Q: What does DFT (r2SCAN) give for trizinc diantimonide [P-4m2]?
A: The calculated band gap is 0.0 eV.

Task: estimate the DFT (r2SCAN) result for orthorhombic gadolinium orthochromite.
Answer: bulk modulus 204 GPa

Task: estimate the Boltzmann equation in r2SCAN result for ordered Sr0.25Ca0.75O [Pm-3m].
Answer: share of the lattice thermal conductivity that is tunnelling between modes in r2SCAN at 300 K 3.28 %, ratio of the best direction's lattice thermal conductivity to the worst's at 300 K by the Boltzmann equation in r2SCAN 1.00, lattice thermal conductivity in its worst direction at 300 K by the Boltzmann equation in r2SCAN 10.97 W/(m K), mean width of the phonons, as a share of their frequency, in r2SCAN at 300 K 2.9 % and mean lattice thermal conductivity at 300 K by the Boltzmann equation in r2SCAN 10.97 W/(m K)

Q: What does r2SCAN+U give for Sr2FeAlO6 [Fm-3m]?
A: The largest atomic moment is 2.70 μB, the magnetisation is 0.00 T, the size of the spin polarisation at Fermi level is 0.00 % and the lead of parallel spins over the best other order is -5 meV per magnetic atom.

Q: What does hybrid DFT (HSE06) give for zinc indium telluride [I-4]?
A: The complexity factor of the electrons in HSE06 is 0.9, the electron mass in HSE06, in the lightest direction is 0.14 mₑ, the electron mass in HSE06, in the heaviest direction is 0.18 mₑ, the least vertical distance from the electrons' band to the next, near its edge, in HSE06 is 0.29 eV, the assured complexity factor of the electrons in HSE06 is 0.9 and the assured density-of-states mass of the electrons in HSE06 is 0.14 mₑ.

Q: What does DFT (r2SCAN) give for Pb4PtK [Immm]?
A: The energy of formation is -0.3 eV per atom.

Q: What does DFT (r2SCAN) give for Ni4ZrGe2 [P4_2/mnm]?
A: The volume is 13 Å³ per atom.

Task: estimate the r2SCAN+U result for NiVO4 [C2/m] (remark: without scattering by electrons or spins).
Answer: lattice thermal conductivity along a at 300 K by the Boltzmann equation in r2SCAN+U 11.83 W/(m K), lattice thermal conductivity along b at 300 K by the Boltzmann equation in r2SCAN+U 13.12 W/(m K), lattice thermal conductivity along c at 300 K by the Boltzmann equation in r2SCAN+U 6.61 W/(m K), lattice thermal conductivity in its best direction at 300 K by the Boltzmann equation in r2SCAN+U 13.12 W/(m K) and mean lattice thermal conductivity with one isotope of each element at 300 K by the Boltzmann equation in r2SCAN+U 10.37 W/(m K)

Q: What does Boltzmann equation in r2SCAN+U give for MoMn2CaBa4O12 [R3m]?
A: The share of the lattice thermal conductivity that is tunnelling between modes at 300 K by the Boltzmann equation in r2SCAN+U is 34.72 % and the mean width of the phonons, as a share of their frequency, in r2SCAN+U at 300 K is 4.1 %.

Task: estimate the DFT-PBEsol result for the (11-20) surface of Hf2TaMn3 [P-3m1] (no spin).
Answer: surface energy 2.8 J/m²

Q: What does DFT (r2SCAN) give for Er5BS4 [I4/m]?
A: The density is 8.06 g/cm³, the energy above competing phases is 5 meV/atom and the states at Fermi level is 0.25 per eV per atom.

Q: What does DFT (r2SCAN) give for the (11-20) surface of Ba3Ga3NbSi2O14 [P321] (remark: may be polar)?
A: The surface energy is 1.3 J/m².

Task: estimate the DFT (r2SCAN) result for ordered AgIn0.5Al0.5Te2 [I-4].
Answer: net moment 0.0 μB per atom

Task: estimate the G0W0 with spin-orbit coupling result for LuZnGaO4 [R3m].
Answer: calculated band gap 4.5 eV

Task: estimate the the Bethe-Salpeter equation for an X-ray absorption spectrum (on r2SCAN's bands) result for cadmium(II) phosphate [P2_1/c] (remark: at one of O's 8 sites).
Answer: cross-section at the first peak of the O K edge by the Bethe-Salpeter equation 0.95 Mb

Q: What does DFT (r2SCAN) give for the (110) surface of ordered ZnSn0.5Ge0.5N2 [Pc] (remark: may be polar)?
A: The surface energy is 1.7 J/m².

Q: What does DFT (r2SCAN) give for YbCa2O3 [P-3m1]?
A: The density is 6.06 g/cm³, the energy above competing phases is 8 meV/atom and the cohesive energy is 5.65 eV/atom.

Q: What does hybrid DFT (HSE06) give for tetraboron carbide [Cm]?
A: The calculated least direct gap is 4.13 eV.
Experimentally, B4C (R-3m) has a band gap of 2.09 eV (boron carbide, exact stoichiometry not stated; later revised value).

Task: estimate the hybrid DFT (HSE06) result for AgNdO2 [R-3m].
Answer: lattice thermal conductivity along a at 300 K by the Boltzmann equation in HSE06 13.45 W/(m K), lattice thermal conductivity along b at 300 K by the Boltzmann equation in HSE06 13.45 W/(m K), lattice thermal conductivity along c at 300 K by the Boltzmann equation in HSE06 18.42 W/(m K), free path beyond which half of the heat is carried at 300 K by the Boltzmann equation in HSE06 117.6 nm, mean lattice thermal conductivity with one isotope of each element at 300 K by the Boltzmann equation in HSE06 15.49 W/(m K) and share of the heat-carrying phonons' scattering that is by four-phonon collisions at 300 K by the Boltzmann equation in HSE06 15.3 %

Q: What does hybrid DFT (HSE06) give for Cu2BaS2 [I4_1/amd]?
A: The lattice thermal conductivity along a at 300 K by the Boltzmann equation in HSE06 is 2.12 W/(m K), the lattice thermal conductivity along b at 300 K by the Boltzmann equation in HSE06 is 2.12 W/(m K), the lattice thermal conductivity along c at 300 K by the Boltzmann equation in HSE06 is 1.44 W/(m K), the free path beyond which half of the heat is carried at 300 K by the Boltzmann equation in HSE06 is 11.6 nm, the mean lattice thermal conductivity with one isotope of each element at 300 K by the Boltzmann equation in HSE06 is 1.90 W/(m K) and the share of the heat-carrying phonons' scattering that is by four-phonon collisions at 300 K by the Boltzmann equation in HSE06 is 14.8 %.
Experimentally, Cu2BaS2 (I4/mmm) has a thermal conductivity of 0.6 W/(m K) (polycrystal, 295 K, total thermal conductivity) and a thermal conductivity of 0.86 W/(m K) (polycrystal, 295 K, laser flash).

Q: What does HSEsol give for ordered Mg0.25Hg0.25Cd0.5Se [I-42m]?
A: The volume is 28 Å³ per atom.

Task: estimate the DFT (r2SCAN) result for the (001) surface of ZnAgSr3 [P2_1/m].
Answer: work function 2.6 eV

Q: What does HSEsol give for CuGa3Sb2Te2 [P-4m2]?
A: The calculated band gap is 0.7 eV.

Q: What does Meep, on r2SCAN give for Rh2SrAs2 [I4/mmm]?
A: The wire grid's extinction ratio at 365 nm is 21.1 dB and the wire grid's transmittance at 365 nm is 65 %.

Q: What does DFT (r2SCAN) give for Ni3Fe5Y2B2 [P6mm]?
A: The energy of formation is -0.3 eV per atom.

Q: What does DFT (r2SCAN) give for CaScPt2 [P4/mmm]?
A: The volume is 19 Å³ per atom.

Q: What does DFT (r2SCAN) give for the (01-18) surface of Cd2Li2O3 [R-3m]?
A: The surface energy is 0.8 J/m².

Q: What does Boltzmann equation in the hybrid HSE06 give for InAlN2 [Pna21]?
A: The share of the lattice thermal conductivity that is tunnelling between modes at 300 K by the Boltzmann equation in HSE06 is 0.19 %, the ratio of the best direction's lattice thermal conductivity to the worst's at 300 K by the Boltzmann equation in HSE06 is 1.07, the lattice thermal conductivity in its worst direction at 300 K by the Boltzmann equation in HSE06 is 52.60 W/(m K), the mean width of the phonons, as a share of their frequency, at 300 K by the Boltzmann equation in HSE06 is 0.40 % and the mean lattice thermal conductivity in HSE06 at 300 K is 54.8 W/(m K).

Task: estimate the r2SCAN+rVV10 result for AlZnCuTe3 [Cm].
Answer: energy of formation -0.4 eV per atom

Task: estimate the hybrid DFT (HSE06) result for LaInO [P4/nmm].
Answer: volume 25 Å³ per atom

Q: What does DFT (r2SCAN) give for Ti6C4As [Cmcm]?
A: The product of λ and the phonons' mean square energy in r2SCAN, with any correction for spin-orbit coupling is 346 meV² and the logarithmic mean energy of the phonons that couple in r2SCAN, with any correction for spin-orbit coupling is 38.0 meV.

Task: estimate the r2SCAN+rVV10 result for ZrLiS2 [R-3m].
Answer: volume 17 Å³ per atom